Simulation summary

formula & symmetry & system & functional & result & lab value \\
\hline
AlGa3P4 & P-43m & - & DFT (PBEsol) & atomic volume 20 Å3/atom & - \\
InTe & R3m & - & HSE06@PBE & computed band-gap energy 0.7 eV & InTe (tetragonal TlSe-type, I4/mcm): band gap = 0.4 eV (77 K, scanning tunnelling spectroscopy) \\
hcp Cd & P6$_{3}$/mmc & at 2 GPa & DFT (PBE) & DOS near E$_{F}$ (about ±0.2 eV) 0.214 states/eV per atom; average v$_{F}$ 13.63 10⁵ m/s & - \\
In2Al3N2As3 & R3m & - & optB88-vdW & atomic volume 20 Å3/atom & - \\
ordered Hf$_{0.2}$Ti$_{0.8}$Se$_{2}$ & P$\bar{3}$m1 & -2.4% biaxial strain in the (0001) plane & optB88-vdW & DOS near E$_{F}$ (about ±0.4 eV) 0.280 states/eV per atom; strain-induced change in total energy 11.76 meV atom⁻¹; half-trace of the in-plane stress tensor (compression negative) -3.418 GPa & - \\
Sr4Cr2InO9 & Fmm2 & - & DFT (r2SCAN) & magnetic moment per atom 0.3 Bohr magnetons per atom & - \\
NiRu$_{11}$ & P$\bar{6}$m2 & - & PET-OMat-S (machine-learned potential) & incompressibility 283 GPa & - \\
Co$_{3}$Nb$_{2}$Ru$_{3}$ & P$\bar{4}$m2 & +1% uniaxial strain along [100], other dimensions held & DFT (PBEsol) & DOS near E$_{F}$ (about ±0.2 eV) 1.082 states/eV per atom; strain-induced change in total energy 1.209 meV atom⁻¹; axial stress under uniaxial loading (tensile positive) 3.627 GPa & - \\